Computed values

## hexagonal BN (boron nitride) [P-6m2], two-dimensional structure, 2-layer stack
revPBE results
remark: doubtful
VBM depth below vacuum: 5.75 eV

## rhombohedral Zr3C2 [R-3c], neutral vacant zirconium site (Va_Zr), C-rich limit, 30-atom supercell
PBEsol results
energy of formation: 4.28 eV

## trigonal SnGe2SeTe2 [P3m1], (11-20) slab, t_film = 8.5 Å
HSE06 results
electron affinity χ: 3.97 eV

## rock-salt scandium mononitride, (001) slab, t_film = 11.2 Å
PBEsol results
vacuum work function: 3.58 eV

## rhombohedral Sn4PbS3Te2 [R3m], (11-20) slab, t_film = 4.3 Å
r²SCAN results
electron affinity χ: 3.44 eV

## tetragonal Pb3Si2C [I-4m2], (100) slab, t_film = 4.1 Å
LDA results
near-Fermi-level density of states (DOS, window half-width ≈ 0.2 eV): 0.159 states/eV per atom

## Ga3As2Sb [Imm2]
PET-OMAD-S (machine-learned potential) results
E_f: -0.24 eV per atom

## D022 zirconium trialuminide [I4/mmm], (100) slab, t_film = 5.9 Å
LDA results
vacuum work function: 4.35 eV
lab value: ZrAl3 (phase not stated): work function = 3.31 eV (1400 K, approximate)

## Al4PN3 [P-43m]
PBEsol results
calculated band gap Eg: 0.00 eV

## NbWMoC3 [Amm2], (010) surface, 7.4 Å film
PBE results
average distance from each atom to its closest neighbor: 2.123 Å
separation of the film's two opposite outermost atomic planes: 5.853 Å
minimum interatomic distance: 2.003 Å

## tetragonal HfSiS [P4/nmm]
PET-MAD-S 1.6+D3(BJ) (machine-learned potential) results
atomic volume: 16.3 Å3/atom
lab value: volume = 16.52 Å³/atom (diffraction)

## triclinic SnTiSiO6 [P1]
PBEsol results
remark: doubtful: it includes the strain energy of another functional's geometry
mixing enthalpy with respect to C2 SnSi2O6 and C2 SnTi2O6: -0.108 meV/atom

## monoclinic In2Si2O7 (indium disilicate) [C2/m], (110) slab, t_film = 10.5 Å
HSE06@PBE results
calculated smallest valence-to-conduction band gap at the same k-point: 4.033 eV

## LaTiGe2 [Cmcm]
PBEsol results
cell length a: 4.196 Å
lattice constant b: 19.31 Å
lattice parameter c: 4.149 Å

## rhombohedral TaMo2N3 [R32]
r²SCAN results
E_f: -0.75 eV per atom

## rhombohedral CuCrS2 (copper chromium disulfide) [R3m], (11-20) slab, t_film = 6.9 Å
PBEsol results
vacuum work function: 4.83 eV